Crystal; Space group; System; Method; Remark; Result; experimental value
orthorhombic Ca2BiAsO6; Cmc21; -; rVV10; -; "calculated largest energy gap near the Fermi level 3.243 eV; calculated energy gap between occupied and unoccupied states 3.243 eV"; -
tetragonal GaAl2AsSb2; I-4m2; -; HSE; -; "calculated largest energy gap near the Fermi level 1.074 eV; calculated energy gap between occupied and unoccupied states 1.074 eV"; -
Bi2Ge3O9; P63/m; Cd substituting for Bi, 1 in 4; DD-r2SCANH; -; "calculated largest energy gap near the Fermi level 3.689 eV; calculated energy gap between occupied and unoccupied states 0.835 eV; net spin magnetisation per cell 1 Bohr magnetons; largest single-site spin moment (m_max) 0.188 Bohr magnetons"; -
BaSi7P10; P1; -; HSE; -; "calculated largest energy gap near the Fermi level 1.407 eV; calculated energy gap between occupied and unoccupied states 1.407 eV"; -
YPb2SbO6; C2/m; Zr substituting for Y, 1 in 4; HSE; -; "calculated largest energy gap near the Fermi level 3.359 eV; calculated energy gap between occupied and unoccupied states 0.000 eV"; -
monoclinic SrZnB2O5; C2; neutral zinc interstitial (Zn(i)), 27-atom cell; DD-RSH-CAM; -; "calculated largest energy gap near the Fermi level 5.401 eV; calculated energy gap between occupied and unoccupied states 5.401 eV"; -
monoclinic ordered ZnS0.5Se0.5; Pm; phosphorus replacing sulfur (P(S)) (site 3 of 3), 1 in 6; r2SCAN+D3(BJ); -; "calculated largest energy gap near the Fermi level 1.974 eV; calculated energy gap between occupied and unoccupied states 0.000 eV"; -
rhombohedral Ga6Al2NP7; R3m; tellurium replacing phosphorus (Te(P)) (site 3 of 7), 1 in 21; HSE; doubtful: the k-mesh, or the interpolation on it, may be too coarse; calculated largest energy gap near the Fermi level 0.665 eV; -
wurtzite-derived Mg2PN3; -; rhenium replacing magnesium (Re(Mg)), 1 in 16; HSE; -; "calculated largest energy gap near the Fermi level 2.076 eV; calculated energy gap between occupied and unoccupied states 2.076 eV; net spin magnetisation per cell 3 Bohr magnetons"; undoped Mg2PN3 (Cmc21): band gap 5.0 eV (powder, diffuse reflectance)
monoclinic Li2BiSbTe4; P2/m; neutral antisite antimony on the bismuth sublattice (Sb(Bi)), 32-atom cell; HISS+SOC; -; "calculated largest energy gap near the Fermi level 0.715 eV; calculated energy gap between occupied and unoccupied states 0.715 eV"; -
trigonal ZrRuI6; P31m; -; r2SCAN50; -; "calculated largest energy gap near the Fermi level 5.169 eV; calculated energy gap between occupied and unoccupied states 5.169 eV"; -
orthorhombic TaVO5; Pnma; indium replacing vanadium (In(V)), 1 in 4; HSE; -; "calculated largest energy gap near the Fermi level 1.480 eV; calculated energy gap between occupied and unoccupied states 1.158 eV; net spin magnetisation per cell 2 Bohr magnetons; largest single-site spin moment (m_max) 0.709 Bohr magnetons"; -
monoclinic Mg11MnB4N12; Cm; close pair; revPBE0; -; "calculated largest energy gap near the Fermi level 1.534 eV; calculated energy gap between occupied and unoccupied states 1.534 eV; net spin magnetisation per cell 8 Bohr magnetons; largest single-site spin moment (m_max) 4.090 Bohr magnetons"; -
rhombohedral ordered Si3.5Ge1.5C2; R3; -; GGA-PBEsol; -; "calculated largest energy gap near the Fermi level 0.470 eV; calculated energy gap between occupied and unoccupied states 0.470 eV"; -
TiPt3SSe7; Cm; -; r2SCANh; doubtful; "calculated largest energy gap near the Fermi level 0.401 eV; calculated energy gap between occupied and unoccupied states 0.401 eV"; -
hexagonal magnesium carbodiimide; P63/mmc; -; HSE; -; "calculated largest energy gap near the Fermi level 4.969 eV; calculated energy gap between occupied and unoccupied states 4.969 eV"; -
2H-carborundum; -; iridium replacing silicon (Ir(Si)), 6.25% Ir; LMBJ; -; "calculated largest energy gap near the Fermi level 1.258 eV; calculated energy gap between occupied and unoccupied states 0.257 eV"; undoped SiC (2H, P63mc): band gap 3.2 eV
Mg3HgS4; Pmn21; Bi substituting for Mg (site 2 of 2), 1 in 12; DFT-LDA; -; "calculated largest energy gap near the Fermi level 1.292 eV; calculated energy gap between occupied and unoccupied states 0.000 eV"; -
monoclinic ordered CaBr1.5Cl0.5; Pm; -; GGA-PBEsol; -; "calculated largest energy gap near the Fermi level 4.481 eV; calculated energy gap between occupied and unoccupied states 4.481 eV"; -
ZnCN2; C2; As substituting for N, 1 in 16; RS-DDH; -; "calculated largest energy gap near the Fermi level 4.843 eV; calculated energy gap between occupied and unoccupied states 4.843 eV"; undoped ZnCN2 (I-42d): band gap 4.32 eV (indirect gap)
alpha-silver gallate; R-3m; chromium replacing gallium (Cr(Ga)), 25% Cr; DSH; -; "calculated largest energy gap near the Fermi level 2.608 eV; calculated energy gap between occupied and unoccupied states 2.608 eV; net spin magnetisation per cell 3 Bohr magnetons; largest single-site spin moment (m_max) 2.971 Bohr magnetons"; undoped AgGaO2 (R-3m): optical gap 2.4 eV (powder, optical onset)
monoclinic ordered Mg0.375Cd0.125Zn0.5O; C2; aluminum replacing zinc (Al(Zn)) (site 2 of 3), 25% Al; HSE; -; "calculated largest energy gap near the Fermi level 2.741 eV; calculated energy gap between occupied and unoccupied states 0.000 eV"; -
rhombohedral Mg2CrAl3S8; R-3m; neutral missing magnesium atom (v(Mg)), 28-atom cell; HSE; -; "calculated largest energy gap near the Fermi level 1.462 eV; calculated energy gap between occupied and unoccupied states 0.182 eV; net spin magnetisation per cell 7.999 Bohr magnetons; largest single-site spin moment (m_max) 3.027 Bohr magnetons"; -
rhombohedral Ga2AlAs3; R3; neutral missing arsenic atom (v(As)) (site 3 of 4), 48-atom cell; HSE; doubtful; "calculated largest energy gap near the Fermi level 1.287 eV; net spin magnetisation per cell 0.250 Bohr magnetons; largest single-site spin moment (m_max) 0.022 Bohr magnetons"; -
rhombohedral SrCaNF; R3m; -; HSE; -; "calculated largest energy gap near the Fermi level 2.871 eV; calculated energy gap between occupied and unoccupied states 2.871 eV"; -
tetragonal Ga2AlN3; P-4m2; -; HSE; -; "calculated largest energy gap near the Fermi level 3.705 eV; calculated energy gap between occupied and unoccupied states 3.705 eV"; Ga2AlN3 (alloy, P63mc): band gap 4.09 eV (film, photoluminescence peak)
monoclinic ordered Cd0.5Zn0.5S; Cm; neutral missing cadmium atom (v(Cd)) (site 2 of 2), 32-atom cell; r²SCAN; doubtful: the moment doesn't fit the electron count, so bands are partly filled on this k-mesh; "calculated largest energy gap near the Fermi level 1.923 eV; calculated energy gap between occupied and unoccupied states 0.000 eV"; -
monoclinic MgZn5S3Se3; Cm; gold replacing zinc (Au(Zn)) (site 4 of 5), 1 in 15; GGA-PBEsol; -; "calculated largest energy gap near the Fermi level 1.233 eV; calculated energy gap between occupied and unoccupied states 0.000 eV"; -
KPtO6I; P312; S substituting for O, 1 in 18; AK13; -; "calculated largest energy gap near the Fermi level 2.205 eV; calculated energy gap between occupied and unoccupied states 2.205 eV"; -
orthorhombic SnClI; Pnma; -; DD-r2SCANH; -; "calculated largest energy gap near the Fermi level 3.512 eV; calculated energy gap between occupied and unoccupied states 3.512 eV"; -
tetragonal ordered Ge0.2Si0.8; I41/amd; phosphorus replacing germanium (P(Ge)), 1 in 10; GGA-PBEsol; -; "calculated largest energy gap near the Fermi level 0.361 eV; calculated energy gap between occupied and unoccupied states 0.000 eV"; Ge0.2Si0.8 (alloy, amorphous): optical gap 1.62 eV (film, hydrogenated (a-Si1-xGex:H), glow discharge)
trigonal KCrS2O8; P-3; fluorine replacing oxygen (F(O)) (4-fold site), 1 in 24; HSE; -; "calculated largest energy gap near the Fermi level 3.481 eV; calculated energy gap between occupied and unoccupied states 0.190 eV; net spin magnetisation per cell 10 Bohr magnetons; largest single-site spin moment (m_max) 2.860 Bohr magnetons"; -